Simulation summary

r2SCAN meta-GGA predicts that the (101̄0) face of Pd₂IrMg₆ in #164 (film thickness 7.9 Å) (remark: doubtful) has a DOS near EF (about ±0.2 eV) of 0.393 states/eV per atom.
DD-r2SCANH predicts that a Bi atom occupying an Ag lattice site (Bi(Ag)) in silver thioaluminate (AgAlS₂) in #156 (sublattice concentration 1/9) (remark: doubtful) has a calculated largest eigenvalue gap in the neighborhood of the Fermi level of 1.192 eV. When undoped AgAlS2 (I-42d) is measured, the band gap is 3.19 eV (single crystal, 300 K, thermoreflectance).
PET-OMat-S (machine-learned potential) gives a Si atom occupying a C lattice site (Si(C)) in Hf₄GeC₂P in #187 (sublattice concentration 1/8) a ΔE_sub of 2.52 eV.
HSE06 hybrid DFT predicts that LiCaUF8 in I-4 (remark: doubtful) has a calculated largest eigenvalue gap in the neighborhood of the Fermi level of 3.480 eV.
PET-OMat-S+D3(BJ) (machine-learned potential) gives IrCo₃Sb₄P₄ in #1 a formation energy from the elements of -0.47 eV per atom.
r2SCAN+rVV10 gives the (010) surface of PdNiTe in Pnma (9.4 Å film) a calculated bandgap energy of 0.00 eV.
PET-OMat-S (machine-learned potential) predicts that Al₄InRh₅ in #123 has an elastic constant C44 of 82.88 GPa, a ν_VRH of 0.294, a polycrystalline longitudinal elastic wave velocity vl of 5.774 km/s, a S-wave velocity of the polycrystalline material of 3.118 km/s and an elastic-constant Debye temperature TD of 427.6 K.
r2SCAN+SOC gives the (001) face of Sc₃SeS₂ in #71 (film thickness 5.6 Å) a surface energy per unit area of 1.25 J/m2.